First-principles data

Crystal  Space group  System  Functional  Energy above the Pourbaix hull at pH = 7 and E = 0.4 V [eV atom⁻¹]  Fraction of non-O, non-H atoms dissolved or released as gas at pH 7 and 0.4 V [%]  Volume of oxygen-bearing solid decomposition products relative to the original volume at 0.4 V and pH 7
Ca6MgCu22  Fm-3m, No. 225  pH: 7  a Pourbaix diagram (r²SCAN, with tabulated energies of ions and oxides)  1.33  24  0.0